DFT results

We ran GGA-PBE on LaBa₂SbO₆ in R-3, No. 148 and found that its frequency of the lowest Γ-point optical mode (negative values denote imaginary frequencies) is 35.10 1/cm.
When Ga₂InN₂As in P3m1, No. 156 is calculated with PW91, the E_form is -0.03 eV per atom.
When Al₂GaScN₄ in Pm, No. 6 (strained +5.4% in shear between [001] and [010]) is calculated with PW91, the CBM effective mass is 0.31 m_e.
When Cd2CuO3 in Immm (+1% biaxial strain in the (100) plane) is calculated with GGA-PBEsol, the cell volume per atom is 12.2 Å³/atom.
We ran GGA-PBE on CdS in P63mc and found that its cell volume per atom is 26.1 Å³/atom. In experiments on CdS (F-43m), the volume is 24.81 Å³/atom (diffraction).
We ran PBE+D3(BJ) on Ga₄Se₃S in R3m, No. 160 and found that its CBM effective mass is 0.14 m_e.
When zincblende BiIn is calculated with MS2, the cell volume per atom is 37.6 Å³/atom. Experimentally, BiIn (P4/nmm) has a volume of 29.88 Å³/atom (diffraction).
When Mo₃W₂N₅ in P-6m2, No. 187 (+1.6% [0001] uniaxial strain) is calculated with GGA-PBE, the average Poisson strain is -0.435 %.
We ran GGA-PBE on CdGa2SnO6 in P-6m2 (at 9 GPa) and found that its cell volume per atom is 12.3 Å³/atom.
When MgSrS₂ in P4/mmm, No. 123 is calculated with r²SCAN, the E_form is -1.86 eV per atom.
We ran GGA-PBEsol on rock-salt TiN in Fm-3m and found that its C44 is 168.7 GPa, its polycrystalline Poisson's ratio ν (Hill average) is 0.229, its longitudinal sound speed in the polycrystalline material is 10.13 km s⁻¹, its S-wave velocity of the polycrystalline material is 6.007 km s⁻¹ and its Debye temperature from elastic constants is 940.0 K. In the lab, it shows a C44 of 163 GPa (cubic), a Poisson's ratio of 0.22 (ceramic), a longitudinal speed of sound of 9.4 km/s (Brillouin scattering), a transverse speed of sound of 5.72 km/s (Brillouin scattering) and a Debye temperature of 636 K (B1, calorimetric, computed per mole of metal atoms, not per mole of all atoms, low-temperature specific heat).
When Ni₃Pd₃FeMn in P-4m2, No. 115 (-0.5% [110] uniaxial strain) is calculated with GGA-PBE, the average Poisson strain is 0.143 %.
We ran EAM (force field) on AgPtTa₃W₃ in Pmmm, No. 47 ((001) plane strained biaxially by -2.25%, remaining dimensions unchanged) (remark: doubtful: it relaxed to a cell whose proportions differ from the given one's by over 8%) and found that its E_strain is 27.39 meV per atom and its average in-plane stress (tensile positive) is -11.96 GPa.
When TiTaCN in R3m, No. 160 is calculated with DFT-LDA, the cell volume per atom is 10.1 Å³/atom.
We ran TASK on PbTiO3 in Amm2 and found that its calculated band gap Eg is 2.95 eV.
We ran GGA-PBEsol on SiGe in R3m, No. 160 ((0001) plane strained biaxially by +2.4%, remaining dimensions unchanged) (remark: without LO-TO splitting) and found that its highest phonon wavenumber at q = 0 (without LO–TO splitting) is 431 1/cm. In experiments on Si0.5Ge0.5 (diamond-type random alloy, Fd-3m), the highest zone-centre phonon is 490 cm⁻¹ (film, 300 K, Raman scattering).
When GeSi₄ in R-3m, No. 166 is calculated with MACE-MPA-0 (machine-learned potential), the cell volume per atom is 20.9 Å³/atom.
We ran PET-MAD-S 1.6 (machine-learned potential) on Pb5C3Ge2 in P3m1 and found that its frequency of the lowest Γ-point optical mode (negative values denote imaginary frequencies) is 13.90 1/cm.
We ran AM05 on V₃MnLi₂O₈ in R-3m, No. 166 (under 2 GPa pressure) (remark: doubtful: it includes the strain energy of another functional's geometry) and found that its H − H(R3m) is -6.81 meV per atom.
When t-ZrO₂ is calculated with HSE, the calculated band gap Eg is 5.68 eV. Experiment gives ZrO2 (P42/nmc) a band gap of 5.8 eV (tetragonal).
We ran PET-MAD-S 1.6 (machine-learned potential) on rock-salt VC in Fm-3m (at 10 GPa) (remark: without LO-TO splitting) and found that its highest phonon wavenumber at q = 0 (without LO–TO splitting) is 565 1/cm.
When Ca2CoAs2O8 in C2/m is calculated with r²SCAN, the largest single-site spin moment (m_max) is 2.690 μB.
When Zn₂SrP₂ in P-3m1, No. 164 (strained +4.5% in shear between [11-20] and [0001]) is calculated with GGA-PBE (remark: doubtful), the CBM effective mass is 0.33 m_e.
We ran optB88-vdW on KCo2Al9 in P6/mmm and found that its density of states within about 0.4 eV of the Fermi energy is 0.289 states/eV per atom.
When Cd₇Si in P4/mmm, No. 123 (ε = +1% along [001], all other strain components zero) is calculated with GGA-PBEsol (remark: doubtful: the k-mesh, or the interpolation on it, may be too coarse), the average nearest-neighbor distance ⟨dNN⟩ is 3.058 Å, the shortest center-to-vertex distance in the Si coordination polyhedron is 3.058 Å and the d_max from Si to its first coordination shell is 3.066 Å.
We ran PBE+D3(BJ) on 1T-VTe2 in P-3m1 (+2% uniaxial strain along [0001]) and found that its density of states within about 0.2 eV of the Fermi energy is 0.665 states/eV per atom, its average vF is 3.282 10⁵ m/s, its spin polarization ratio near the Fermi energy is 1.96 %, its largest single-site spin moment (m_max) is 0.729 μB, its E_strain is 1.019 meV per atom and its tension-positive uniaxial stress is 0.716 GPa.
When ReMo₃S₅Se₃ in P3m1, No. 156 is calculated with DFT-LDA (remark: doubtful: it includes the strain energy of another functional's geometry), the E_form is -0.79 eV per atom.
We ran MACE-MPA-0 (machine-learned potential) on ZnPb₂SSe₂ in I-4m2, No. 119 (lattice fixed to that of Cd₂ZnSSe₂) and found that its frequency of the lowest Γ-point optical mode (negative values denote imaginary frequencies) is -70.16 1/cm.
We ran DFT-LDA on Sb in Pm-3m (remark: doubtful) and found that its density of states within about 0.2 eV of the Fermi energy is 0.504 states/eV per atom.
We ran PBE0 on zinc-blende GaSb in F-43m and found that its calculated band gap Eg is 0.93 eV. As measured, it has a band gap of 0.81 eV (zincblende, 4 K).
When AlBiLuScO₆ in R3, No. 146 is calculated with GGA-PBE (remark: doubtful), the mean distance between the lutetium site and the 6 closest atoms is 2.227 Å.
When Mo₂NbTa in Pmmm, No. 47 is calculated with GGA-PBE (remark: without LO-TO splitting), the highest phonon wavenumber at q = 0 (without LO–TO splitting) is 247 1/cm.